Simulation summary

Crystal, Symmetry, Functional, Remark, Result, experiment
intermetallic HfAu, P4/nmm, revPBE+D3, -, mean atomic volume 18.8 Å^3/atom, -
In2Na2GeSe6, Cc, PBEsol, -, mean atomic volume 28.6 Å^3/atom, "volume = 28.33 Å³/atom (293 K, diffraction)"
B2 cobalt aluminide, -, vdW-DF3-opt2, -, local spin moment on Co 0.00 Bohr magnetons, -
orthorhombic OsB2, Pmmn, B3LYP, -, orientation-averaged shear modulus G 171 GPa; polycrystalline Young's modulus E 433 GPa; aggregate Poisson's ratio 0.265; elastic stiffness coefficient c11 562 GPa; elastic stiffness coefficient c12 155 GPa; elastic stiffness coefficient c13 118 GPa, "Young's modulus = 410 GPa (polycrystal, nanoindentation)"
bismuth silicon oxide (Bi12SiO20), I23, PBE, -, lattice constant a 10.280 Å, a = 10.103 Å (single crystal)
V2GeC MAX phase, -, RPBE, -, orientation-averaged shear modulus G 97.8 GPa; polycrystalline Young's modulus E 247 GPa; aggregate Poisson's ratio 0.261; elastic stiffness coefficient c11 282 GPa; elastic stiffness coefficient c12 111 GPa; elastic stiffness coefficient c13 123 GPa, -
zircon-type cerium vanadate, -, MS2, -, elastic stiffness coefficient c33 262 GPa; elastic stiffness coefficient c44 38.8 GPa; elastic stiffness coefficient c66 9.3 GPa, -
intermetallic CaMg2Bi2, P-3m1, optB88-vdW, -, calculated E_gap 0.61 eV, -
europium gold antimonide (EuAuSb), P63/mmc, r2SCAN, -, mean atomic volume 26.9 Å^3/atom, volume = 26.70 Å³/atom (diffraction)
Bi2O2Se, I4/mmm, optB86b-vdW, -, lattice constant a 3.902 Å; lattice constant c 12.261 Å, "a = 3.88, c = 12.16 Å (tetragonal layered)"
cubic strontium titanate, Pm-3m, r2SCAN+D3, -, highest zone-centre mode frequency (LO/TO splitting included) 785 cm-1, -
CsCu2I3, Cmcm, B3LYP, it relaxed far from the starting structure, mean atomic volume 41.9 Å^3/atom, volume = 34.94 Å³/atom (diffraction)
rock salt lithium chloride, Fm-3m, r2SCAN0, -, long-wavelength transverse optical (TO) phonon frequency 194 cm-1, zone-centre TO phonon = 191 cm⁻¹ (table mostly at 300 K)
rhombohedral bismuth telluride, -, r2SCAN+D3, -, longitudinal sound velocity 2.64 km s⁻¹; shear-wave speed 1.55 km s⁻¹; Debye temperature (ΘD) 151 K, "longitudinal speed of sound = 2600 m/s, or 2.6 km/s (bulk reference value), transverse speed of sound = 1.55 km/s (polycrystal, 300 K, resonant ultrasound), Debye temperature = 155 K (rhombohedral)"
tetragonal thallium monoselenide, -, PBEsol, -, formation energy from the elements -0.24 eV/atom, "formation enthalpy = -14.65 kcal/mol, or -0.3176 eV/atom (298 K)"
CaFeSi2O6, C2/c, "r2SCANh, Reuss's bound, as under hydrostatic pressure", -, B0 115 GPa, "bulk modulus = 117 GPa (monoclinic clinopyroxene, single crystal, 300 K, single-crystal XRD in diamond anvil cell)"